DFT results

Hf4CN3 in C2/m, No. 12, C2/m atomic arrangement with 38% mixed pairs / PET-OMAD-S (machine-learned potential) / enthalpy of formation -1.76 eV/atom
V4Ni4Si5P2 in I4/mmm, No. 139 / DFT-PBE / calculated E_CBM − E_VBM over the mesh k-points only (may exceed the true Eg, taken as 0 if below 0.1 eV) 0.00 eV
Na2KBiF6 in Fm-3m, No. 225 / DFT-PBE / directionally averaged hole effective mass (harmonic mean) 2.018 m0
CuPt2FeO4 in C2/m, No. 12 / DFT-PBE / minimum first-shell distance around Fe 1.911 angstrom / longest center-to-vertex distance in the Fe coordination polyhedron 1.944 angstrom
Na2TaNbO6 in R3, No. 146 / MACE-MPA-0 (machine-learned potential) / B0 75 GPa
CoCu3 in Pmmm / DFT-PBE / mass per unit volume 8.887 g/cm³ / mean nearest-neighbour (NN) spacing 2.494 angstrom / a-axis lattice constant 2.494 angstrom / unit-cell parameter b 3.658 angstrom / c 5.112 angstrom / mean Co-site bond distance (CN = 12) 2.540 angstrom
SnPtTe4 in P2/m / DFT-PBE / density of states N(E) averaged over approximately EF ± 0.2 eV 0.370 states/eV per atom
antimony sulfoiodide (SbSI) in Pnma, No. 62, +1.5% [001] uniaxial strain / PBE+D3(BJ) (remark: doubtful) / directionally averaged hole effective mass (harmonic mean) 0.573 m0
TiLi2Al in Fm-3m, No. 225 / DFT-PBEsol / B0 62 GPa
NbTi3Si2Ge2 in Pmmm, +0.75% uniaxial strain along [001] / DFT-PBE / density of states N(E) averaged over approximately EF ± 0.2 eV 0.633 states/eV per atom / elastic strain energy 0.415 meV atom⁻¹ / uniaxial stress (tension positive) 0.936 GPa
Ga2Al2AsP3 in Fmm2, No. 42, -1% [010] uniaxial strain / DFT-PBE / a-axis lattice constant 7.873 angstrom / unit-cell parameter b 7.792 angstrom / c 11.16 angstrom / mass per unit volume 3.503 g/cm³ / mean nearest-neighbour (NN) spacing 2.391 angstrom / minimum first-shell distance around Ga 2.387 angstrom
CsCl-type LuIr, (001)-plane biaxial strain: +0.5% / PET-OMat-S (machine-learned potential) / mean atomic volume 18.9 Å³ per atom [experiment: unstrained LuIr (Pm-3m): volume = 18.46 Å³/atom (diffraction)]
cadmium sulphide (CdS) in P63/mmc, No. 194 / DFT (LDA) / lowest optical phonon frequency at Γ (imaginary shown as negative) 60.00 cm^-1
RuNi in P4/mmm, No. 123, in the RuIr lattice / DFT-PBE / density of states N(E) averaged over approximately EF ± 0.2 eV 1.696 states/eV per atom / average vF 3.160 10⁵ m/s / largest local spin magnetic moment μ_spin 0.000 μB
ordered W0.25Mo0.75 in Cmmm, No. 65, -3% [010] uniaxial strain / EAM (force field) / elastic strain energy 15.09 meV atom⁻¹ / uniaxial stress (tension positive) -10.13 GPa
FeSi-type manganese monosilicide, (001)-plane biaxial strain: -0.5% / DFT-PBE / mass per unit volume 5.980 g/cm³ / mean nearest-neighbour (NN) spacing 2.283 angstrom / minimum first-shell distance around Mn 2.283 angstrom / longest center-to-vertex distance in the Mn coordination polyhedron 2.780 angstrom / relative change in the (001) interplanar spacing 0.298 % [experiment: unstrained MnSi (P213): density = 5.9 g/cm³ (given as specific gravity)]